First-principles data

Task: estimate the GGA-PBEsol result for Pb2CdSn3S6 (C2/m) (-3% uniaxial strain along [100]).
Answer: longest S bond length in the first coordination shell 3.121 Å and mean lateral strain ε_lat 0.733 %

Task: estimate the GGA-PBEsol result for trigonal CdMg5S5Se (P3m1).
Answer: ΔE_f -1.25 eV/atom

Q: What does EAM (force field) give for Fe7Co5PtNi (P4mm) (remark: doubtful: it relaxed to a cell whose proportions differ from the given one's by over 8%)?
A: The lowest optical phonon frequency at Γ (imaginary shown as negative) is 56.31 cm^-1.

Task: estimate the r²SCAN result for trigonal Sn2TiS6 (P-31m).
Answer: hole effective mass m_h* harmonically averaged over directions 0.690 mₑ

Task: estimate the PET-OMat-S (machine-learned potential) result for orthorhombic YCuAlGa (Cmc21).
Answer: lowest optical phonon frequency at Γ (imaginary shown as negative) 92.41 cm^-1

Task: estimate the r²SCAN+rVV10 result for monoclinic TiSnSSe3 (Cm).
Answer: volume per atom 24.1 Å3/atom

Task: estimate the rev-vdW-DF2 result for orthorhombic ordered InP0.25As0.75 (Amm2).
Answer: calculated bandgap energy 0.00 eV

Task: estimate the B3LYP result for monoclinic tritin tetroxide (Sn3O4) (P21/c) (-0.75% uniaxial strain parallel to [001]).
Answer: calculated bandgap energy 3.08 eV
In experiments on Sn3O4 (P21/c), the band gap is 2.46 eV (powder, nanostructure, UV-vis diffuse reflectance).

Q: What does LDA give for WAs2 (C2/m) (+1.2% biaxial strain in the (100) plane)?
A: The volume per atom is 16.6 Å3/atom.

Q: What does MACE-MPA-0 (machine-learned potential) give for rhombohedral Hf2ReMn3 (R-3m)?
A: The elastic tensor component C44 is 46.94 GPa, the Poisson's ratio (Voigt–Reuss–Hill average) is 0.372, the speed of sound (longitudinal, polycrystalline) is 4.536 km s⁻¹, the shear sound speed (polycrystalline) is 2.050 km s⁻¹ and the Θ_D (elastic) is 279.4 K.

Task: estimate the GW (G₀W₀@HSE06) result for tetragonal LiIn5S4Se4 (P-42m) (+2% uniaxial strain parallel to [110]).
Answer: calculated bandgap energy 2.43 eV

Task: estimate the LDA result for Au4B (R-3m) (-0.8% biaxial strain in the (0001) plane).
Answer: electronic density of states near the Fermi level (within about 0.2 eV) 0.348 states/eV per atom

Task: estimate the HSE result for SbGaO2Se (P4mm).
Answer: calculated bandgap energy 1.59 eV

Task: estimate the LDA result for NiAs-type VS (P63/mmc).
Answer: electronic density of states near the Fermi level (within about 0.4 eV) 0.740 states/eV per atom

Task: estimate the N12-SX result for tetragonal Zr2GeAs3 (P-4m2).
Answer: electronic density of states near the Fermi level (within about 0.2 eV) 0.230 states/eV per atom

Task: estimate the GGA-PBEsol result for NaTiHfTe4 (Cm) (on the lattice of NaCrHfTe4).
Answer: electronic density of states near the Fermi level (within about 0.2 eV) 0.620 states/eV per atom, DOS spin polarization near E_F 15.62 % and maximum spin magnetic moment on a single atom 0.219 μ_B